First-principles data

Compound & Space group & System & Method & Remark & Result & experiment \\
\hline
rock-salt CaSe & Fm-3m & (001) surface, 11.9 Å film & PBE & - & electron affinity (EA) 2.60 eV & CaSe (Fm-3m): electron affinity 2.32 eV (temperature dependence of conductivity and thermionic emission) \\
ordered Ga$_{0.5}$Al$_{0.5}$As & No. 31 & (110) slab, thickness t = 10.8 Å & LDA & - & IP 5.03 eV & - \\
NbW$_2$MoS$_8$ & No. 156 & neutral Mo-on-W antisite ($\mathrm{Mo_{W}}$) (site 1 of 2), 36-atom host supercell & PBE+rVV10L & doubtful & near-Fermi-level density of states (DOS, window half-width ≈ 0.4 eV) 0.187 states/eV per atom & - \\
bismuth-I & - & (0001) slab, thickness t = 3.9 Å & PBE+D3(BJ) & - & IP 4.64 eV & - \\
TaMoCo$_6$ & No. 187 & Co-site Ni ($\mathrm{Ni_{Co}}$) (site 2 of 2), site fraction 1/18 & r2SCAN & - & near-Fermi-level density of states (DOS, window half-width ≈ 0.4 eV) 0.629 states/eV per atom; spin polarization near E$_F$ -12.17 %; total magnetic moment per cell 7.902 μB; largest local magnetic moment (spin contribution) 0.778 μB & - \\
ZrTi$_2$ & No. 187 & (11-20) slab, thickness t = 7.0 Å & LDA & - & work function φ 4.39 eV & - \\
ordered Ta$_{0.5}$Nb$_{0.5}$N & No. 187 & (11-20) slab, thickness t = 5.9 Å & PBEsol & - & work function φ 3.99 eV & - \\
ordered Hf$_{0.5}$Zr$_{0.5}$O$_2$ & No. 50 & - & PBE & - & atomic volume 11.4 Å³ per atom & - \\
Ti$_8$C$_5$ & No. 166 & - & PBEsol & - & near-Fermi-level density of states (DOS, window half-width ≈ 0.4 eV) 0.502 states/eV per atom & - \\
ordered Sn$_{0.25}$Ge$_{0.75}$ & No. 160 & (11-20) slab, 8.3 Å layer with hydrogen surface passivation & PBEsol & - & IP 4.45 eV & - \\
LaSc$_2$BiO$_6$ & No. 25 & - & PBEsol & doubtful & hole conductivity effective mass (directional harmonic mean) 1.895 m_e & - \\
ordered Ga$_{0.2}$Al$_{0.8}$Sb & No. 44 & (100) slab, thickness t = 8.7 Å & PBEsol & - & specific surface energy 0.62 J/m2 & - \\